Calculated properties

- MgPTe3 [R-3]: r²SCAN+rVV10 density 4.86 g/cc, energy relative to competing phases 47 meV atom⁻¹, cohesive energy E_c 2.96 eV/atom
- Ca3In2N3(110) surface [I4/mmm]: r²SCAN WF 3.50 eV
- CsNi4CuSnS2 [P4/mmm]: r²SCAN+rVV10 bulk modulus 75 GPa
- K2Rh3Te6 [C2/m]: r²SCAN+rVV10 mean atomic volume 29.7 Å3/atom
- alpha-La2W2O9: r²SCAN shear elastic modulus 43 GPa, modulus of elasticity 112 GPa
- KAlTe2 [I4/mcm]: HSE06 total magnetic moment per atom 0.00 μB per atom
- YAgSn2(111) surface [P4/mmm]: r²SCAN E_surf 0.71 J/m^2
- Ta2Co3Rh3 [Im-3m], double counting: fixed, kelvin: 600: r²SCAN+DMFT at 600 K with a fixed double counting proportion of states on the magnetic ions at the poorer edge of the DMFT band gap, defined as 0 if the gap is absent or set by a broad band 0.00 %
- NiIr [Pnma]: r²SCAN bulk modulus 269 GPa
- BS [R-3m]: HSE06 computed E_g 3.68 eV [expt.: band gap = 3.1 eV (rhombohedral layered r-BS, powder, 300 K, UV-visible absorption spectroscopy)]
- Sc2PdAu [Fm-3m]: r²SCAN formation energy from the elements -0.88 eV/atom
- Co3Au3HgSn4 [C2/m]: r²SCAN (remark: the magnetic order is undecided) site magnetic moment (max.) 0.62 μB, μ_0M_s 0.00 T, magnitude of the spin polarisation of the Fermi-level density of states 0.00 %, magnetic energy difference ΔE = E_other − E_FM (lowest-energy other order) -3 meV per magnetic atom
- wurtzite AlP [P63mc]: DD-r²SCANH difference between the lowest direct and fundamental band gaps (E_dir − E_g) in DD-r2SCANH 0.65 eV
- Ba3Sr2Sc4NbO13 [P-1]: r²SCAN surface energy of the most stable facet and termination 0.66 J/m^2
- Cs3Sc8Th3Se16 [R-3m]: r²SCAN density 5.48 g/cc, energy relative to competing phases 31 meV atom⁻¹, cohesive energy E_c 4.95 eV/atom, DOS at E_F 0.42 per eV per atom
- Ti14Ge3N12 [P-6m2]: r²SCAN formation energy from the elements -1.67 eV/atom
- GaVO2 [R-3m], neutral missing O atom (Va(O)), O-rich: r²SCAN formation energy 4.72 eV
- Y3Sb [P42/n]: r²SCAN (remark: the magnetic order is undecided) site magnetic moment (max.) 0.22 μB, μ_0M_s 0.00 T, magnitude of the spin polarisation of the Fermi-level density of states 0.00 %, magnetic energy difference ΔE = E_other − E_FM (lowest-energy other order) -1 meV per magnetic atom
- Zn26SnTe27 [P3m1]: r²SCAN+rVV10 total magnetic moment per atom 0.00 μB per atom
- hingganite YBeSiO4(OH): r²SCAN+U, at the ground state's structure estimated energy of the trivalent cerium 5d state below the bottom of the conduction band 0.88 eV
- Ni6Zn2Ga3Al [P3m1]: r²SCAN bulk modulus 174 GPa
- Na2Si2O3Se2 [C2]: r²SCAN formation energy from the elements -2.07 eV/atom
- KIn4As3Se2 [P-4m2]: r²SCAN+rVV10 formation energy from the elements -0.63 eV/atom
- Ti4Pt2B9 [P3m1]: r²SCAN mean atomic volume 9.4 Å3/atom
- Cu2BeSiTeSe3 [Pc], carriers: holes: HSE06 with spin-orbit coupling where it matters, at 300 K hole density-of-states effective mass (HSE06) 0.51 m0
- Hf3Co2CuInSb2 [Imm2], (101) surface, no spin: r²SCAN (remark: may be polar) E_surf 1.81 J/m^2
- Tl2Al(BO3)3 [C2/c]: r²SCAN+rVV10 density 6.76 g/cc, energy relative to competing phases 20 meV atom⁻¹, cohesive energy E_c 5.67 eV/atom
- GdAg24Rh7F48 [P-1]: r²SCAN bulk modulus 58 GPa
- TiB4 [C2/m]: r²SCAN total magnetic moment per atom 0.00 μB per atom
- Rb2Zn3Sn2S8 [C2]: r²SCAN formation energy from the elements -0.89 eV/atom
- Zn2Ga2O5 [R3m]: HSE06 computed E_g 2.98 eV
- CdZnSeS [P222]: r²SCAN donor level depth E_C − E_D (hydrogenic model) 22.5 meV, effective Bohr radius of a hydrogenic donor 33.6 Å, static relative permittivity ε_r screening a point charge 9.5